Simulation summary

r2SCAN predicts that cubic SrSeF6 (Fm-3m, no. 225) has a calculated VBM–CBM gap of 4.97 eV.
r2SCAN predicts that orthorhombic Ba2InAl (Amm2, no. 38) has a calculated VBM–CBM gap of 0.00 eV.
r2SCAN+rVV10 gives monoclinic Ba6SbTe2I3 (C2/m, no. 12) a calculated VBM–CBM gap of 0.00 eV.
HSE06 predicts that monoclinic Li3YBi2Se6 (C2/m, no. 12) has a calculated VBM–CBM gap of 2.24 eV.
HSE06 predicts that orthorhombic Ta3O8 (Pmma, no. 51) has a calculated VBM–CBM gap of 0.00 eV.
HSE06 gives monoclinic InCr5Se8 (Cm, no. 8) a calculated VBM–CBM gap of 0.90 eV.
HSE06 gives triclinic CuB2S4O16 (P-1, no. 2) a calculated VBM–CBM gap of 4.45 eV.
r2SCAN gives orthorhombic Sc4Mo3 (Cmme, no. 67) a calculated VBM–CBM gap of 0.00 eV.
r2SCAN+rVV10 predicts that tetragonal La2MgCoSb (P4/mmm, no. 123) has a calculated VBM–CBM gap of 0.00 eV.
HSE06 gives 1T-ZrSe2 (P-3m1, no. 164) a calculated VBM–CBM gap of 0.96 eV. In the lab, ZrSe2 (P-3m1) shows a band gap of 1.12 eV (single crystal, optical absorption).
HSE06 predicts that tetragonal TiNbSe (P4/nmm, no. 129) has a calculated VBM–CBM gap of 0.00 eV.
r2SCAN+U predicts that triclinic Yb2VF8 (P-1, no. 2) has a calculated VBM–CBM gap of 0.00 eV.
HSE06 predicts that rhombohedral NaGdTeS (R3m, no. 160) has a calculated VBM–CBM gap of 1.90 eV.
HSE06 predicts that La3YSe6 (Pnnm) has a calculated VBM–CBM gap of 1.08 eV.
HSE06 gives monoclinic NaTl2US4 (P2/m, no. 10) a calculated VBM–CBM gap of 1.53 eV.
HSE06 gives rhombohedral Na3CoSc3O8 (R-3m, no. 166) a calculated VBM–CBM gap of 3.02 eV.